Calculated properties

We ran LDA on P substituting for As in Zn3AsCl3 (space group Pm) (1 in 4) and found that its computed width of the largest electronic gap close to EF is 1.077 eV and its computed E_gap (HOMO-LUMO) is 1.077 eV.
When Zn(i)^× in MgZn5SeTe5 (space group P3m1) (36 atoms/cell) is calculated with LDA, the computed width of the largest electronic gap close to EF is 1.098 eV and the computed E_gap (HOMO-LUMO) is 1.098 eV.
In experiments on GaP0.6As0.4 (alloy, F-43m), the band gap is 2.1 eV (300 K). We ran r²SCAN on ordered GaP0.6As0.4 (space group Cm) and found that its computed width of the largest electronic gap close to EF is 1.665 eV and its computed E_gap (HOMO-LUMO) is 1.665 eV.
Experimentally, undoped ZnTiO3 (R-3) has a band gap of 3.1 eV. When Re(Zn) in LiNbO3-type ZnTiO3 (space group R3c) (1 out of 8) is calculated with N12, the computed width of the largest electronic gap close to EF is 1.645 eV and the computed E_gap (HOMO-LUMO) is 0.000 eV.
When SbSe11Cl6 (space group Cm) (distant pair) is calculated with HSE06+D3(BJ) (remark: doubtful: the cells may differ in a second way, such as a distortion that only some of them made, so their differences needn't come from the stated change), the computed width of the largest electronic gap close to EF is 0.996 eV and the computed E_gap (HOMO-LUMO) is 0.996 eV.
In experiments on undoped CuGaSe2 (chalcopyrite, I-42d), the band gap is 1.67 eV (direct). When Mo(Ga) in chalcopyrite CuGaSe2 (1 out of 8) is calculated with HSE06, the computed width of the largest electronic gap close to EF is 0.940 eV, the computed E_gap (HOMO-LUMO) is 0.940 eV, the net spin magnetisation per cell is 1 Bohr magnetons and the largest local magnetic moment (spin contribution) is 0.838 Bohr magnetons.
Experimentally, InGaZnO4 (phase not stated) has a band gap of 3.4 eV. When InGaZnO4 (space group R3m) is calculated with r²SCAN+D3(BJ), the computed width of the largest electronic gap close to EF is 1.798 eV and the computed E_gap (HOMO-LUMO) is 1.798 eV.
We ran DD-r²SCANH on CdIn2O4 (space group I41/amd) and found that its computed width of the largest electronic gap close to EF is 3.367 eV and its computed E_gap (HOMO-LUMO) is 3.367 eV.
In the lab, undoped HgTe (F-43m) shows a band gap of 0.0 eV (300 K). When Se(Hg) in cubic HgTe (space group F-43m) (1 out of 16) is calculated with HSE06, the computed width of the largest electronic gap close to EF is 0.680 eV and the computed E_gap (HOMO-LUMO) is 0.680 eV.
When Ca(Mg) (site 1 of 2) in CsMgH3 (space group R-3m) (Ca doping level: 16.7%) is calculated with HSE06, the computed width of the largest electronic gap close to EF is 3.410 eV and the computed E_gap (HOMO-LUMO) is 3.410 eV.
We ran HSE06+D3(BJ) on a neutral Zr vacancy in ZrBr2I2 (space group C2/c) (30-atom cell) (remark: doubtful) and found that its computed width of the largest electronic gap close to EF is 1.389 eV.
We ran revPBE0 on Ag4Cd2Sn2Te7Se (space group Cm) (middle pair) and found that its computed width of the largest electronic gap close to EF is 1.264 eV and its computed E_gap (HOMO-LUMO) is 1.264 eV.
When a neutral H interstitial in Sc6InN7 (space group R-3) (28-atom cell) is calculated with WC, the computed width of the largest electronic gap close to EF is 0.656 eV and the computed E_gap (HOMO-LUMO) is 0.000 eV.
When Se(P) in BaMg2P2 (space group I4/mmm) (1 out of 18) is calculated with TASK, the computed width of the largest electronic gap close to EF is 1.649 eV and the computed E_gap (HOMO-LUMO) is 0.000 eV.
When Ca(Ba) (10-fold site) in Ba3SiO5 (space group I4/mcm) (1 out of 12) is calculated with PBEsol (remark: doubtful: the cell isn't fully relaxed), the computed width of the largest electronic gap close to EF is 3.788 eV and the computed E_gap (HOMO-LUMO) is 3.788 eV.
We ran LDA on Ga5N2P2As (space group Imm2) and found that its computed width of the largest electronic gap close to EF is 0.454 eV and its computed E_gap (HOMO-LUMO) is 0.454 eV.
When Ga substituting for Zn in ZnIr2Te4 (space group I41/amd) (1 in 4) is calculated with HSE06, the computed width of the largest electronic gap close to EF is 0.603 eV and the computed E_gap (HOMO-LUMO) is 0.000 eV.
When a neutral Si-on-Zn antisite (4-fold site) in MgZn3Si2O8 (space group Imm2) (28-atom cell) is calculated with PBEsol, the computed width of the largest electronic gap close to EF is 1.053 eV and the computed E_gap (HOMO-LUMO) is 0.841 eV.
We ran PBEsol on Ba2AuInO4 (space group P4/mmm) and found that its computed width of the largest electronic gap close to EF is 1.565 eV and its computed E_gap (HOMO-LUMO) is 1.565 eV.
When Ge(P) in ordered AlP0.2Sb0.8 (space group Cm) (1 out of 5) is calculated with LDA, the computed width of the largest electronic gap close to EF is 0.839 eV and the computed E_gap (HOMO-LUMO) is 0.000 eV.
We ran HSE06 on Ga substituting for Pb in Rb4PbBr6 (space group R-3c) (1 in 4) and found that its computed width of the largest electronic gap close to EF is 2.179 eV, its computed E_gap (HOMO-LUMO) is 1.056 eV, its net spin magnetisation per cell is 1 Bohr magnetons and its largest local magnetic moment (spin contribution) is 0.395 Bohr magnetons.
When undoped BaSnO3 (perovskite, Pm-3m) is measured, the band gap is 3.1 eV. We ran HSE06 on Gd(Ba) in cubic BaSnO3 (Gd doping level: 25%) and found that its computed width of the largest electronic gap close to EF is 2.408 eV and its computed E_gap (HOMO-LUMO) is 0.000 eV.
When a neutral As-on-B antisite in Al2BAs3 (space group I-4m2) (30-atom cell) is calculated with r²SCAN, the computed width of the largest electronic gap close to EF is 0.236 eV and the computed E_gap (HOMO-LUMO) is 0.163 eV.
When Na2TiF6 (space group P-31m) is calculated with optB86b-vdW, the computed width of the largest electronic gap close to EF is 4.925 eV and the computed E_gap (HOMO-LUMO) is 4.925 eV.